First-principles data

NbWS2Se2 [Pm, no. 6] was studied in PBE+D3(BJ), where its volume equals 19 Å³/atom.
Within PBE, Cs2BrCl [Fm-3m] is found to have a volume of 41 Å³/atom.
Ga3BP4 [P-43m, no. 215] was studied in PET-MAD-S 1.6 (machine-learned potential), where its volume equals 18 Å³/atom.
Within PBEsol, B20 RuSi is found to have a volume of 13 Å³/atom.
W2Se3S [Cm, no. 8] was studied in PET-OMat-S+D3(BJ) (machine-learned potential), where its volume equals 19 Å³/atom.
Within PET-OMAD-S (machine-learned potential), Pb2SeTe [R-3m, no. 166] is found to have a volume of 31 Å³/atom.
InGaS3 [R3c, no. 161] was studied in PBEsol, where its volume equals 20 Å³/atom.
LiGe2N3 [Cmc2_1, no. 36] was studied in PBEsol, where its volume equals 11 Å³/atom.
WMoS4 [Pmma] was studied in PET-OMAD-S+D3(BJ) (machine-learned potential), where its volume equals 16 Å³/atom.
InAlPSb [R3m, no. 160] was studied in PBE, where its volume equals 28 Å³/atom.
Na3SI [Pm-3m, no. 221] was studied in WC, where its volume equals 30 Å³/atom.
CdZnO2 [R3m, no. 160] was studied in r2SCAN, where its volume equals 14 Å³/atom.
CdHgSSe [R3m, no. 160] was studied in PET-OMAD-S (machine-learned potential), where its volume equals 27 Å³/atom.
Mg3Sn2PbS3Se3 [Cm, no. 8] was studied in PBE, where its volume equals 23 Å³/atom.
Within PW91, Sr3Zn6SbAs5 [P31m, no. 157] is found to have a volume of 24 Å³/atom.
As measured, WN (P-6m2) has a volume of 10.23 Å³/atom (diffraction). WN [P63mc] was studied in PBEsol, where its volume equals 12 Å³/atom.